First-principles data

[DFT (PBEsol)] MgZn₂Bi₂ in P3̄m1: lowest optical phonon at the zone centre (negative if imaginary) = 32.87 cm⁻¹
[r²SCAN+rVV10] WPt₃ in R3̄m: volume = 15.2 Å³ per atom
[r²SCAN+D3(BJ)] TaSe₂ in R3̄m, (0001)-plane biaxial strain: +1.6%: density of states within about 0.2 eV of the Fermi level = 0.589 states/eV per atom, mean Fermi velocity = 4.676 10⁵ m/s, energy relative to the unstrained cell = 5.529 meV/atom, mean in-plane stress, positive in tension = 2.410 GPa
[revTPSS] Pb2Sn2MgCdTe6 in C2: theoretical band gap = 0.00 eV
[rVV10] Ta₂SnS₆ in P1, ordered variant in P1: volume = 23.7 Å³ per atom
[PET-OMat-S (machine-learned potential)] WNbCN in P4/mmm: volume = 10.8 Å³ per atom
[MACE-MPA-0 (machine-learned potential)] Na₂O in P3̄m1: volume = 17.9 Å³ per atom [experimental value: Na2O (Fm-3m): volume 14.25 Å³/atom (diffraction)]
[N12-SX] C4H4N8O2 in P21/c: theoretical band gap = 3.35 eV
[DFT (PBEsol)] KBiRu₂O₆ in P4/mmm (remark: without LO-TO splitting): top optical phonon = 838 cm⁻¹
[DFT (PBEsol)] Rb₂PdBrCl₂I in Amm2 (remark: doubtful): hole mass (harmonic mean over directions) = 1.837 m_e
[DFT (LDA)] TiMo3S2Se6 in P3m1: density of states within about 0.4 eV of the Fermi level = 0.169 states/eV per atom
[DFT (r2SCAN)] Zr₃NiO in Cmcm: longest distance from Ni to its first shell of neighbours = 2.660 Å